Computed values

| crystal | symmetry | case | theory | result | experiment |
|---|---|---|---|---|---|
| K4CdP2 | No. 166 | -1.6% uniaxial strain along [11-20] | DFT (PBEsol) | volume 34.8 Å³ per atom | - |
| Ag2CoBi | No. 225 | - | DFT (LDA) | formation enthalpy 0.57 eV per atom | - |
| CaNi2Si2 | No. 139 | at 6 GPa | DFT (LDA) | a-axis length 3.841 Å; lattice constant c 9.376 Å; mass density 5.130 g/cm3; mean nearest-neighbor separation 2.381 Å; ⟨d⟩ from the Ni site to its 8 NNs 2.475 Å | CaNi2Si2 (I4/mmm) at ambient pressure: a = 3.987, c = 9.672 Å (diffraction) |
| ordered In0.5Ga0.5Te | - | 2D sheet | DFT (PBEsol) | mean nearest-neighbor separation 2.677 Å; height difference Δz between the highest and lowest atoms 5.281 Å; a-axis length 4.162 Å; ⟨d⟩ from the Te site to its 3 NNs 2.753 Å | - |